{"formula": "Ni2Si", "sg": "Pnma", "xc": "HSE06+D3", "elastic stiffness constant C33 [GPa]": 418, "elastic stiffness constant C44 [GPa]": 79.7, "elastic stiffness constant C66 [GPa]": 104}
{"formula": "alpha-ThC2", "expt.": "formation enthalpy -117.2 kJ/mol (monoclinic, 298 K)", "xc": "r2SCANh", "formation energy from the elements [eV/atom]": -0.40}
{"formula": "SbF3", "sg": "Ama2", "xc": "r2SCANh", "computed minimum direct energy gap [eV]": 6.28}
{"formula": "CdCl2", "sg": "R-3m", "xc": "RPBE", "remark": "it relaxed far from the starting structure", "ω_max(Γ) with LO-TO splitting [cm-1]": 211}
{"formula": "EuPd2Si2", "sg": "I4/mmm", "xc": "PBE", "remark": "in its own antiferromagnetic order", "total magnetic moment per atom [μ_B/atom]": 0.00}
{"formula": "Nd4InSbS9", "sg": "P4_32_12", "expt.": "a = 10.072, c = 27.829 Å (293 K, diffraction)", "xc": "r2SCAN0", "a [angstrom]": 10.193, "c lattice constant [angstrom]": 27.948}
{"formula": "GaV4S8", "sg": "F-43m", "expt.": "saturation moment per atom 0.062 μB", "xc": "HSEsol", "total magnetic moment per atom [μ_B/atom]": 0.54}
{"formula": "rock-salt AgBr", "sg": "Fm-3m", "expt.": "longitudinal speed of sound 3.06 km/s (low temperature, LA phonon velocity near zone centre), Debye temperature 140 K (calorimetric, Debye fit near T = 0.3 theta)", "xc": "BLYP", "longitudinal elastic wave velocity [km/s]": 2.66, "transverse speed of sound [km/s]": 1.11, "Debye temperature θD [K]": 124}
{"formula": "NaCeP2Se6", "sg": "P2_1/c", "xc": "optB88-vdW", "total magnetic moment per atom [μ_B/atom]": 0.10}
{"formula": "ScAlO3 perovskite", "sg": "Pnma", "xc": "r2SCAN0", "computed band-gap energy [eV]": 7.77}
{"formula": "orthorhombic LaScO3", "sg": "Pnma", "case": "at the r2SCAN geometry", "expt.": "band gap 6.0 eV (onset of optical conductivity)", "xc": "HSE06 with spin-orbit coupling", "computed band-gap energy [eV]": 5.82}
{"formula": "γ-Ge3N4", "sg": "Fd-3m", "expt.": "bulk modulus 295 GPa (powder, high-pressure equation of state)", "xc": "LDA", "B0 [GPa]": 249}
{"formula": "ZrSiO4", "sg": "I4_1/amd", "expt.": "band gap 7.1 eV (estimate from synchrotron-excited luminescence spectra)", "xc": "PBE", "computed band-gap energy [eV]": 4.58}
{"formula": "FeCr2O4", "sg": "Fd-3m", "expt.": "volume 10.50 Å³/atom (diffraction)", "xc": "r2SCAN+U", "cell volume per atom [Å³/atom]": 10.6}
{"formula": "KIn(TeO3)2", "sg": "Pnma", "expt.": "volume 16.01 Å³/atom (298 K, diffraction)", "xc": "PBEsol", "cell volume per atom [Å³/atom]": 15.9}
{"formula": "B2 ZrRu", "expt.": "volume 17.16 Å³/atom (diffraction)", "xc": "r2SCAN+D3", "cell volume per atom [Å³/atom]": 17.1}